First-principles data

## MgN6Zr5 (C2/m)
r2SCAN meta-GGA results
CIELAB lightness L*: 88
CIELAB a*: -9
b*: 52
CIELAB chroma C*: 53

## Ag3Sn (Pm-3m)
r2SCAN meta-GGA results
shear modulus μ: 22.7 GPa
Young's modulus: 62.8 GPa
Poisson ratio: 0.38
density: 9.73 g/cc
incompressibility K: 88.0 GPa
universal anisotropy: 0.41
measured: Ag3Sn (Cu3Ti type (oP8), Pmmn): density 9.93 g/cm³; Ag3Sn (Pmmn): Young's modulus 78.9 GPa (nanoindentation)